{"formula": "Co2Fe15Nd2", "sg": "No. 166", "xc": "r2SCAN", "remark": "4f moments left out", "magnetic moment [μB per atom]": 2.22}
{"formula": "NaFeAs2O7", "sg": "P21/c", "xc": "r2SCAN+U", "magnetic moment [μB per atom]": 0.00}
{"formula": "TlBS2", "sg": "No. 166", "xc": "r2SCAN", "volume [Å³ per atom]": 21.4, "lab value": "volume = 20.49 Å³/atom (diffraction)"}
{"formula": "In2Sc2S", "sg": "No. 166", "xc": "r2SCAN", "formation energy [eV per atom]": -1.03}
{"formula": "luzonite-type In0.75Ga0.25As", "sg": "No. 215", "case": "(331) surface plane", "xc": "r2SCAN+rVV10", "remark": "may be polar", "surface energy [J/m²]": 0.88}
{"formula": "PtB (platinum monoboride)", "sg": "No. 166", "case": "F interstitial (F_i)", "xc": "r2SCAN", "volume that one added F atom takes up [Å³]": 20.2, "change of the cell's net moment with one F atom added [μB]": 0.00}
{"formula": "CrCaBa4Si8B4O28", "sg": "No. 42", "case": "(001) surface plane", "xc": "r2SCAN", "remark": "may be polar", "surface energy [J/m²]": 1.26}
{"formula": "WBi5Ag18Se18", "sg": "No. 1", "xc": "r2SCAN", "density [g/cm³]": 7.42, "energy above competing phases [meV/atom]": 97, "cohesive energy [eV/atom]": 2.93}